{"formula": "Sn2ZnNa2S6", "sg": "Fdd2, no. 43", "case": "on the r2SCAN+rVV10 structure", "xc": "G0W0@r2SCAN", "calculated minimum vertical gap between the valence and conduction bands [eV]": 3.43, "experiment": "band gap = 2.71 eV (orthorhombic)"}
{"formula": "mullite-type Mn2BiO5", "xc": "revPBE", "cell volume per atom [Å^3/atom]": 12.1, "experiment": "volume = 11.59 Å³/atom (diffraction)"}
{"formula": "Zn2Mo3O8", "sg": "P63mc", "xc": "PBE+D3", "unit cell dimension a [angstrom]": 5.779, "cell parameter along the c axis [angstrom]": 9.955, "experiment": "a = 5.759, c = 9.903 Å (diffraction)"}
{"formula": "cyclohexasulfur (S)", "xc": "r²SCAN", "calculated minimum vertical gap between the valence and conduction bands [eV]": 2.42}
{"formula": "C15 Ir2Sc", "sg": "Fd-3m, no. 227", "xc": "r²SCAN", "formation enthalpy [eV atom⁻¹]": -0.81, "experiment": "formation enthalpy = -199 kJ/mol (by direct synthesis calorimetry)"}
{"formula": "In4Te3", "sg": "Pnnm, no. 58", "case": "on the r2SCAN+rVV10 structure", "xc": "G0W0@PBE", "calculated minimum vertical gap between the valence and conduction bands [eV]": 0.42, "experiment": "band gap = 0.48 eV (In4Se3 type, orthorhombic, direct)"}
{"formula": "InKS2", "sg": "C2/c, no. 15", "case": "on the r2SCAN+rVV10 structure", "xc": "an optimally tuned hybrid with spin-orbit coupling", "calculated energy band gap [eV]": 4.08}
{"formula": "Pb2O3", "sg": "P21/c", "xc": "optB88-vdW", "unit cell dimension a [angstrom]": 7.648, "b lattice parameter [angstrom]": 5.745, "cell parameter along the c axis [angstrom]": 7.889, "lattice angle β [degrees]": 112.88}
{"formula": "Cs2Ba3P4O14", "sg": "P212121, no. 19", "xc": "rev-vdW-DF2", "formation enthalpy [eV atom⁻¹]": -2.74}
{"formula": "IrSb3", "sg": "Im-3", "case": "on the r2SCAN structure", "xc": "B3LYP", "calculated energy band gap [eV]": 0.87}
{"formula": "ZnSO4·7H2O", "sg": "P212121", "xc": "r2SCAN+D4", "cell volume per atom [Å^3/atom]": 8.6}
{"formula": "argyrodite-type Ag7AsS6", "xc": "r2SCAN0", "formation enthalpy [eV atom⁻¹]": -0.23, "experiment": "formation enthalpy = -201.9 kJ/mol (powder, 298 K, EMF with solid electrolyte)"}